Within PBEsol, NiW (Cmcm) (remark: doubtful) is found to have an average Fermi velocity of 3.719 10⁵ m/s.
Within MS0, ZnIr2Hf (Fm-3m) is found to have a formation energy from the elements of -0.70 eV/atom.
Within r²SCAN, Tl4LiF5 (I4/m) is found to have a conduction-band effective mass of 0.39 m₀.
Within LDA, In3Al2As2Bi3 (Imm2) is found to have a G_VRH of 23.50 GPa, a polycrystalline Young's modulus (Hill) of 60.86 GPa, a Voigt-Reuss-Hill Poisson ratio ν_VRH of 0.295, a longitudinal sound speed in the polycrystalline material of 3.553 km/s, a transverse elastic wave velocity in the polycrystal of 1.916 km/s and a Debye characteristic temperature from elastic data of 203.8 K.
Mo3TaW2 (P4mm) was studied in PET-OMat-S (machine-learned potential), where its formation energy from the elements equals -0.08 eV/atom.
V2TiCN2 (P-3m1) (on the lattice of TiNb2CN2) was studied in HSEsol, where its computed Eg equals 0.00 eV.
Within PBEsol, Sc5LaN6 (P-3m1) is found to have a computed Eg of 0.00 eV.
Au2BeSiSe4 (I-42m) was studied in r²SCAN, where its atomic volume equals 22.2 A^3/atom.
Within LAK, CaLaSbTe (R3m) (remark: doubtful: it includes the strain energy of another functional's geometry) is found to have a formation energy from the elements of -1.51 eV/atom.
GaIn4P4Sb (Imm2) (at 1.5 GPa) was studied in GFN1-xTB (tight binding), where its lowest ω_opt(Γ) (< 0 if imaginary) equals -29.25 cm⁻¹.
PdSn (P213) was studied in r²SCAN, where its electron-phonon mass enhancement parameter λ equals 0.259 and its electron mean free path (EMFP) at room temperature equals 7.501 nm.
4H-germanium was studied in QSGW (remark: doubtful), where its computed Eg (direct) equals 0.860 eV.
Within SevenNet-l3i5 (machine-learned potential), SnRh2Cr (I4/mmm) (+1% uniaxial strain along [110]) is found to have an atomic volume of 15.4 A^3/atom.
Within PBEsol, 4H-Ag (P63/mmc) is found to have a lowest ω_opt(Γ) (< 0 if imaginary) of 52.91 cm⁻¹.
In3B2NP4 (R3m) was studied in HSE06, where its formation energy from the elements equals 0.12 eV/atom.
L21 SnNi2Ti was studied in PBEsol, where its atomic volume equals 13.8 A^3/atom. Experimentally, it has a volume of 14.11 Å³/atom (diffraction).
Within PBEsol, Pb2CdSnTe4 (P4mm) (-2.4% biaxial strain in the (110) plane) is found to have a lowest ω_opt(Γ) (< 0 if imaginary) of -35.12 cm⁻¹.
Within HSE06, Zr6MoTi2N3 (C2/m) is found to have an atomic volume of 16.7 A^3/atom.
AuMgCsS2 (Cmme) was studied in PBEsol, where its atomic volume equals 26.2 A^3/atom.
Within HSE06, AlNi2Ca (R-3m) (on the lattice of CaNi2Ga) is found to have an electronic DOS in a window of about ±0.2 eV centered on the Fermi energy of 0.475 states/eV per atom and an average Fermi velocity of 5.933 10⁵ m/s.
Ga3InAs4 (Amm2) was studied in r2SCAN+D3(BJ) (remark: doubtful: it includes the strain energy of another functional's geometry), where its InAs–GaAs mixing energy (P42/mnm endmembers as reference) equals 20.51 meV/atom.
Within HSE06, CdAl2Se4 (Cccm) (remark: without LO-TO splitting) is found to have a highest-frequency Γ mode without LO–TO splitting of 428 cm⁻¹.
silver indium sulfide (Pmn21) was studied in rev-vdW-DF2, where its electronic DOS in a window of about ±0.2 eV centered on the Fermi energy equals 0.076 states/eV per atom.
GeSiCSn (P3m1) was studied in optB88-vdW (remark: doubtful: it includes the strain energy of another functional's geometry), where its formation energy from the elements equals 0.38 eV/atom.
Within r2SCAN+rVV10, Bi2Se3 (P21/m) is found to have an atomic volume of 30.6 A^3/atom. Measurements on Bi2Se3 (R-3m) find a volume of 28.38 Å³/atom (diffraction).
MgCa3 (P63/mmc) was studied in PBEsol, where its compression modulus equals 21 GPa.
Ca2ZnWO6 (I4/m) was studied in HSE06, where its computed Eg equals 4.72 eV.
Lu3ScSe3O4 (Amm2) was studied in HSE06 (remark: doubtful: the k-mesh, or the interpolation on it, may be too coarse), where its computed Eg (direct) equals 1.363 eV.
Within LDA, epsilon-indium monoselenide (+0.5% uniaxial strain along [11-20]) (remark: without LO-TO splitting) is found to have a highest-frequency Γ mode without LO–TO splitting of 230 cm⁻¹. When unstrained InSe (P-6m2) is measured, the highest zone-centre phonon is 226 cm⁻¹ (Raman scattering).
CuGeAsS (R3m) was studied in r²SCAN (remark: doubtful), where its κL along the c axis at room temperature equals 13.13 W/m-K.
Ni2Ir3Co3Si4 (I-42m) was studied in r²SCAN, where its calculated density equals 10.35 g/cm^3, its average nearest-neighbour interatomic distance equals 2.314 Å, its lattice parameter along the a axis equals 5.426 Å, its unit cell dimension c equals 10.71 Å, its average distance from Ir to its 4 nearest neighbors equals 2.377 Å and its average distance from Co to its 4 nearest neighbors equals 2.322 Å.
Ti2CuPb (P4/mmm) was studied in HSE12s, where its Debye characteristic temperature from elastic data equals 323.4 K.